Formula & Space group & Case & Method & Result & experimental value \\
\hline
α-quartz germanium dioxide & #152 & -2% uniaxial strain along [0001] & DFT-PBEsol & calculated min. direct gap 3.429 eV & unstrained GeO2 (hexagonal, quartz type, P3121): band gap 6.6 eV \\
rhombohedral antimony telluride & - & +1.12% shear strain between [1-100] and [0001] & r2SCAN+rVV10 & calculated min. direct gap 0.230 eV & - \\
La2GeBr2 & #164 & +2.25% shear strain between [1-100] and [11-20] & LAK & calculated min. direct gap 0.625 eV & - \\
Na2GeSSe2 & Cmc21 & on the lattice of Ag2GeSSe2 & DFT-HSE06 & calculated min. direct gap 3.072 eV; median photon energy of the optical transitions 7.207 eV & - \\
MgBa2SeO6 & #225 & +1.2% biaxial strain in the (001) plane & DFT-PBEsol & calculated min. direct gap 0.753 eV & - \\
hydrogen bromide phase III & - & -1.2% biaxial strain in the (001) plane & GW (G0W0@PBE) & calculated min. direct gap 7.110 eV & - \\
Rb2SrF2I2 & I4/mmm & - & PBEsol+D3 & calculated min. direct gap 3.893 eV & - \\
Cu2BaSe2 & #62 & +1.5% biaxial strain in the (001) plane & evGW@r2SCAN & calculated min. direct gap 1.357 eV; median photon energy of the optical transitions 4.777 eV & unstrained Cu2BaSe2 (Pnma): band gap 1.63 eV (diffuse reflectance) \\
Ag2TeCl6 & #148 & +0.5% biaxial strain in the (11-20) plane & HSE06+D3(BJ) & calculated min. direct gap 3.592 eV & - \\
InSb (indium antimonide) & #136 & - & DFT-HSE06 & calculated min. direct gap 0.350 eV & InSb (ZnS type, F-43m): band gap 0.17 eV (298 K) \\
CTe2 (carbon ditelluride) & #60 & - & DD-r2SCANH & calculated min. direct gap 2.004 eV & - \\
RbK2Cu3P2 & R-3m & - & DD-PBE0+SOC & calculated min. direct gap 2.190 eV & - \\
CaSr2Se3 & #63 & +3.38% shear strain between [001] and [010] & DFT-HSE06 & calculated min. direct gap 2.746 eV; harmonic mean of the directional hole effective masses 0.387 m₀; E_strain 2.305 meV atom⁻¹; shear component of the stress tensor 0.739 GPa & - \\
lithium niobate-type zinc metagermanate & - & at 4.5 GPa & DFT-HSE06 & calculated min. direct gap 3.937 eV; harmonic mean of the directional hole effective masses 2.937 m₀ & - \\
LaInO3 (lanthanum indate) & #62 & on the lattice of LaMnO3 & DFT-HSE06 & calculated min. direct gap 5.620 eV & - \\
C20H16Br2 & #2 & at 3 GPa & vdW-DF3-opt1 & calculated min. direct gap 3.166 eV & - \\
CsGeSbCl6 & P312 & on the lattice of CsGeSbBr6 & DFT-r2SCAN & calculated min. direct gap 3.077 eV & - \\
Bi2ZnK2Cs2 & #166 & - & DFT-r2SCAN & calculated min. direct gap 1.107 eV & - \\
Ca2Si3O8 & #12 & +1% biaxial strain in the (001) plane, other dimensions held & DFT-PBEsol & calculated min. direct gap 4.629 eV & - \\
C4H7BrINS2 & #9 & -4.5% uniaxial strain along [100], other dimensions held & M08-HX & calculated min. direct gap 5.963 eV & - \\
Ge2S3 & #62 & - & DFT-HSE06 & calculated min. direct gap 1.105 eV & - \\
Al2InScN4 & #156 & -2% uniaxial strain along [0001] & DFT (LDA) & calculated min. direct gap 1.857 eV & - \\
C22H32S4 & P-1 & - & HSE06+D3(BJ) & calculated min. direct gap 2.790 eV; harmonic mean of the directional hole effective masses 2.052 m₀ & - \\
Bi2CN2O2 & #194 & - & DFT-HSE06 & calculated min. direct gap 3.183 eV; harmonic mean of the directional hole effective masses 1.601 m₀ & - \\